Computed values

1. Ba2SrTi3O9 (Cm), biaxial ε∥ = -0.5%, (001) plane: r2SCAN average volume per atom 12.5 Å^3/atom
2. Rb2SnO2 (P212121): PET-OMat-S+D3(BJ) (machine-learned potential) average volume per atom 24.0 Å^3/atom [experiment: volume = 24.10 Å³/atom (diffraction)]
3. Hf2SnSiO8 (Pmmm): r2SCAN average volume per atom 11.3 Å^3/atom
4. Ag2PbO2 (C2/c), biaxial ε∥ = +3%, (001) plane: CHGNet 0.3.0 (machine-learned potential) average volume per atom 18.9 Å^3/atom [experiment: unstrained Ag2PbO2 (C2/c): volume = 17.34 Å³/atom (diffraction)]
5. CaSnO3 (R-3): PBEsol average volume per atom 13.3 Å^3/atom [experiment: volume = 13.29 Å³/atom (diffraction)]
6. In3PAs2 (Imm2): PET-OMAD-S+D3(BJ) (machine-learned potential) average volume per atom 26.4 Å^3/atom
7. Rb2O6IBr (R3m): PBEsol average volume per atom 18.0 Å^3/atom
8. La3Ag3Si2Ge (P-6), biaxial ε∥ = +0.5%, (0001) plane: r2SCAN average volume per atom 23.2 Å^3/atom
9. TiHfO4 (F-43m): PBEsol average volume per atom 26.9 Å^3/atom
10. trigonal Se (P3221): optB88-vdW average volume per atom 26.2 Å^3/atom [experiment: volume = 27.10 Å³/atom (diffraction)]
11. MgCdSn2O6 (R3), biaxial ε∥ = -0.75%, (11-20) plane: SevenNet-l3i5+D3(BJ) (machine-learned potential) average volume per atom 12.2 Å^3/atom
12. ZrGe2 (Cmcm), uniaxially strained by +1.2% along [100]: PBEsol average volume per atom 17.8 Å^3/atom [experiment: unstrained ZrGe2 (Cmcm): volume = 17.78 Å³/atom (diffraction)]
13. Sn2SSe3 (P3m1), -1.5% biaxial strain in the (0001) plane: PET-OMat-S+D3(BJ) (machine-learned potential) average volume per atom 24.5 Å^3/atom
14. α-Fe: PBE average volume per atom 11.5 Å^3/atom [experiment: volume = 11.70 Å³/atom (8 K, diffraction)]
15. Ti2PtAu (P4/mmm): PBEsol average volume per atom 15.7 Å^3/atom
16. LaV2F11 (I4/mcm): PBE+U average volume per atom 14.8 Å^3/atom